Calculated properties

## CsSbF4 in P21
r2SCAN results
volume: 22 Å³ per atom
observed: CsSbF4 (Pbam): volume = 20.03 Å³/atom (diffraction)

## half-Heusler RuSbTi
r2SCAN results
formation energy: -0.5 eV per atom